Calculated properties

rhombohedral ZrTa3Re4 (R3m, rhombohedral); r2SCAN; cell volume per atom 17 Å3/atom
Ca2HfGeO6 (Cmc21); r2SCAN; cell volume per atom 13 Å3/atom
cubic Ti6AuIn (Pm-3, cubic); r2SCAN; cell volume per atom 17 Å3/atom
triclinic Na4TeO5 (P-1, triclinic); r2SCAN; cell volume per atom 12 Å3/atom [experiment: volume 11.88 Å³/atom (diffraction)]
tetragonal ZrMoAl6 (P4/mmm, tetragonal); PBEsol; cell volume per atom 16 Å3/atom
cubic RuZn (Pm-3m, cubic); r2SCAN; cell volume per atom 14 Å3/atom
orthorhombic magnesium silicon nitride (Pna2_1, orthorhombic); r2SCAN; cell volume per atom 11 Å3/atom
orthorhombic Ti11MoRe2Os2B16 (Pmm2, orthorhombic); r2SCAN; cell volume per atom 10 Å3/atom
hexagonal niobium nitride (P-62m, hexagonal); r2SCAN; cell volume per atom 11 Å3/atom [experiment: NbN (Fm-3m): volume 10.47 Å³/atom (diffraction)]
monoclinic PbY2TiTa2O12 (P2_1, monoclinic); r2SCAN; cell volume per atom 12 Å3/atom
orthorhombic Zn2GaTaN4 (Pmn2_1, orthorhombic); r2SCAN; cell volume per atom 12 Å3/atom
orthorhombic In3Zr4SnTe4 (Pmmm, orthorhombic); r2SCAN; cell volume per atom 24 Å3/atom
ThMg2Si2 (P4/mmm); r2SCAN; cell volume per atom 21 Å3/atom
trigonal TaNbCH (P3m1, trigonal); r2SCAN; cell volume per atom 11 Å3/atom
cubic LaPt3 (Pm-3m, cubic); r2SCAN; cell volume per atom 19 Å3/atom [experiment: volume 16.91 Å³/atom (diffraction)]
Te2SeO7 (Pmn21); r2SCAN+rVV10; cell volume per atom 15 Å3/atom
tetragonal MnFe5RhPt (P4mm, tetragonal); r2SCAN; cell volume per atom 13 Å3/atom
cubic RuPtBe2 (Fm-3m, cubic); r2SCAN; cell volume per atom 11 Å3/atom
tetragonal Ta3Mn3N (I4_1md, tetragonal); r2SCAN; cell volume per atom 14 Å3/atom
MgS (F-43m); r2SCAN; cell volume per atom 23 Å3/atom [experiment: MgS (Fm-3m): volume 17.61 Å³/atom (diffraction)]
orthorhombic CuMg2AlS4 (Pmn2_1, orthorhombic); r2SCAN; cell volume per atom 21 Å3/atom
tetragonal Cd28O5S23 (P-4m2, tetragonal); r2SCAN+rVV10; cell volume per atom 23 Å3/atom
trigonal Zn2Mn3Cr4GeSe3S5 (P31m, trigonal); r2SCAN; cell volume per atom 18 Å3/atom
tetragonal ZnGa2GeP4 (I-42m, tetragonal); r2SCAN; cell volume per atom 20 Å3/atom